Simulation summary

MACE-MPA-0 (machine-learned potential) run on zircon-type VLuO4 finished: volume per atom = 13.2 Å³ per atom; vs expt.: volume 12.80 Å³/atom (298 K, diffraction)